As measured, unstrained MnSe (cubic, Fm-3m) has a refractive index of 2.697.
Q: What does r2SCAN+rVV10 give for trigonal MnSe (No. 164) (+1% biaxial strain in the (0001) plane)?
A: The strong-absorption onset (α = 10 μm⁻¹) is 2.490 eV, the reflectance at 589 nm is 25.67 %, the refractive index n (λ = 589 nm) is 3.048, the optical constant k at λ = 589 nm is 0.129, the refractive index n (λ = 193 nm) is 2.309 and the optical constant k at λ = 193 nm is 1.613.

Q: What does hybrid DFT (HSE06) give for monoclinic SrMg4O5 (No. 12) (+1.5% biaxial strain in the (001) plane)?
A: The calculated minimum direct band gap is 5.003 eV.

Q: What does MS1 give for rhombohedral BaAl2ZrO6 (No. 155) (on the lattice of BaAl2TiO6)?
A: The directionally averaged hole effective mass (harmonic mean) is 0.979 m_e.

Task: estimate the PET-OMAD-S (machine-learned potential) result for monoclinic Au8AgSi2 (No. 12).
Answer: volume per atom 16.7 Å³ per atom

Q: What does LMBJ give for monoclinic KLiCdS2 (No. 12)?
A: The calculated minimum direct band gap is 3.853 eV.

Task: estimate the DFT-PBEsol result for rhombohedral AlMoCo10 (No. 148).
Answer: density of states within about 0.4 eV of the Fermi energy 1.286 states/eV per atom, spin polarisation of the electronic states near the Fermi level -33.58 % and maximum local spin moment 1.341 Bohr magnetons

Q: What does hybrid DFT (HSE06) give for triclinic Ta2V2CrRh (No. 2)?
A: The calculated bandgap is 0.00 eV.

Q: What does DFT (LDA) give for monoclinic SbGaO3 (No. 8) (remark: doubtful)?
A: The directionally averaged hole effective mass (harmonic mean) is 1.495 m_e.

In the lab, NaYbSe2 (R-3m) shows a band gap of 1.9 eV (optical absorption).
Q: What does ωB97X give for hexagonal NaYbSe2 (No. 194) (remark: 4f levels left out)?
A: The calculated bandgap is 7.29 eV.

Q: What does DFT-PBEsol give for orthorhombic Nb3SnC (No. 63)?
A: The heat of formation is -0.44 eV/atom.

Q: What does SevenNet-l3i5+D3(BJ) (machine-learned potential) give for triclinic C22H24S4 (No. 2)?
A: The heat of formation is -0.08 eV/atom.

Q: What does OFR2 give for rhombohedral Sn2TaZrO6 (No. 160)?
A: The heat of formation is -2.25 eV/atom.

Task: estimate the DFT (r2SCAN) result for cubic YOs2 (No. 227).
Answer: volume per atom 17.9 Å³ per atom

Q: What does WC give for orthorhombic ordered Sr0.5Ca0.5NbO3 (No. 31) (+2.25% uniaxial strain along [010], other dimensions held)?
A: The density of states within about 0.4 eV of the Fermi energy is 0.304 states/eV per atom.

Q: What does MACE-MPA-0 (machine-learned potential) give for rhombohedral KNdO2 (No. 166) (+1.5% biaxial strain in the (10-10) plane, other dimensions held)?
A: The strain energy is 4.037 meV atom⁻¹ and the average of the two in-plane principal stresses (tension taken as positive) is 2.267 GPa.

Task: estimate the DFT (r2SCAN) result for tetragonal MgZrAg (No. 129).
Answer: unit-cell edge length a 3.327 Å, cell length c 11.05 Å, volumetric mass density 6.064 g/cm3 and average nearest-neighbor distance ⟨d_NN⟩ 2.891 Å

Task: estimate the PET-MAD-S 1.6 (machine-learned potential) result for trigonal ZrTaGeSn (No. 156).
Answer: B_0 121 GPa

Q: What does DFT (r2SCAN) give for HfFeHg4 (F-43m)?
A: The density of states within about 0.2 eV of the Fermi energy is 0.476 states/eV per atom, the spin polarisation of the electronic states near the Fermi level is -6.89 % and the maximum local spin moment is 3.166 Bohr magnetons.

Q: What does DFT (LDA) give for monoclinic Ba2SrWO6 (No. 12) (+0.75% biaxial strain in the (010) plane)?
A: The calculated minimum direct band gap is 2.962 eV.

Q: What does DFT (r2SCAN) give for trigonal TiNi2Si6 (No. 164)?
A: The unit-cell edge length a is 3.696 Å, the cell length c is 10.70 Å, the volumetric mass density is 4.379 g/cm3, the average nearest-neighbor distance ⟨d_NN⟩ is 2.340 Å, the minimum first-shell coordination distance d_min of Ti is 2.598 Å and the d_max from Ti to its first coordination shell is 2.737 Å.

Q: What does OFR2 give for hexagonal VNi3 (No. 194) (remark: doubtful: it includes the strain energy of another functional's geometry)?
A: The heat of formation is -0.24 eV/atom.

Q: What does r2SCAN+rVV10 give for trigonal AgNi2InSb (No. 156)?
A: The heat of formation is -0.11 eV/atom.

Q: What does DFT (LDA) give for orthorhombic ordered AgCl0.5I0.25Br0.25 (No. 40)?
A: The directionally averaged hole effective mass (harmonic mean) is 0.587 m_e.

Q: What does hybrid DFT (HSE06) give for monoclinic FeCd2SeTe2 (No. 12)?
A: The total magnetic moment per atom is 0.14 Bohr magnetons per atom.

Q: What does HSE06+D3(BJ) give for VSnSe2Te2 (P2/m) (remark: not the ground state)?
A: The calculated bandgap is 0.00 eV.

Task: estimate the r2SCAN-L result for rhombohedral LaNbP2 (No. 166).
Answer: density of states within about 0.2 eV of the Fermi energy 0.425 states/eV per atom and average band velocity magnitude at E_F 3.697 10⁵ m/s

Q: What does DFT-PBEsol give for YAgTe2 (P-3m1)?
A: The calculated minimum direct band gap is 0.838 eV.

Task: estimate the DFT-PBEsol result for tetragonal Ni2CuAl (No. 123).
Answer: B_0 187 GPa

Task: estimate the DFT-PBEsol result for tetragonal MnFeCo3Ni3 (No. 99) (+3.6% biaxial strain in the (001) plane).
Answer: calculated bandgap 0.00 eV

Q: What does PET-MAD-S 1.6 (machine-learned potential) give for Pd7Hg (Fm-3m)?
A: The aggregate compressional wave velocity V_P is 4.127 km/s, the speed of sound (shear waves, polycrystal) is 1.833 km/s and the Debye temperature from elastic constants is 247.0 K.

Task: estimate the DFT (r2SCAN) result for monoclinic GaAlNSb (No. 8) (Cm order with 58% unlike pairs).
Answer: heat of formation -0.30 eV/atom

Task: estimate the DFT (r2SCAN) result for trigonal NbMo3Se6Te2 (No. 156) (at 2 GPa).
Answer: density of states within about 0.4 eV of the Fermi energy 0.268 states/eV per atom